HSE gives ordered InSb0.5As0.5 in P4/mmm a calculated band gap of 0.00 eV. Experimentally, InSb0.5As0.5 (alloy, zinc blende, F-43m) has a band gap of 0.11 eV (film, 5 K, magneto-infrared transmission).
HSE gives TaHf3N3 in R3m (cell parameters taken from Hf3ZrN3) a calculated band gap of 0.00 eV.
HISS+SOC gives ZnRhPtTi in I-4m2 a calculated band gap of 0.00 eV.
HSE gives InNbTaC in P-3m1 a calculated band gap of 0.00 eV.
GGA-PBEsol predicts that PtCu2Al2 in Cm has a calculated band gap of 0.00 eV.
HSE predicts that strontium nitride chloride in R-3m (cell parameters taken from Ba2NCl) has a calculated band gap of 2.31 eV.
HSE predicts that Be2MgSeS2 in Cc has a calculated band gap of 3.76 eV.
PBE0 gives manganese orthovanadate in P-1 (cell parameters taken from Zn3V2O8) a calculated band gap of 2.46 eV.
PBEsol+DMFT predicts that BaCrF6 in R-3m has a calculated band gap of 0.53 eV.
optB88-vdW gives Sn2AuIrMg4 in P-6m2 a calculated band gap of 0.00 eV.
PBE0 gives Sn2CaBr6 in R-3m (cell parameters taken from CaPb2Br6) a calculated band gap of 3.43 eV.
HSE predicts that NbSn2ScO6 in Amm2 has a calculated band gap of 3.23 eV.
MGGAC predicts that Al5P2AsSb2 in R3m (-1% (0001) biaxial strain) has a calculated band gap of 0.98 eV.
HSEsol predicts that AlZnNb4N2 in P-6m2 has a calculated band gap of 0.00 eV.
HSE gives HgPbSe2 in R3m a calculated band gap of 1.08 eV.
optB88-vdW predicts that Ti4HfS4Se6 in P3m1 (uniaxial strain ε = -3.6% along [1-100]) has a calculated band gap of 0.00 eV.
SCAN+rVV10 gives half-Heusler ScPtSb in F-43m (-2% biaxial strain in the (110) plane) a calculated band gap of 0.74 eV.
DD-RSH-CAM gives AuCaF5 in P-1 (+0.5% (001) biaxial strain) a calculated band gap of 8.85 eV.
GW (G0W0 from HSE06) gives Zn2CdMgTe4 in P-42m a calculated band gap of 2.58 eV.
HSE predicts that SnPbSTe in P2/m has a calculated band gap of 0.20 eV.
mBEEF gives Pt2Sc3 in P-3m1 a calculated band gap of 0.00 eV.
r2SCAN+rVV10 gives NiCo4 in Immm a calculated band gap of 0.00 eV.
r2SCAN0 gives ScInCdSe3 in Cmcm (on the lattice of ScInZnSe3) a calculated band gap of 2.50 eV.
HSE gives BiCdRbI6 in P312 (P = 3 GPa) a calculated band gap of 3.34 eV.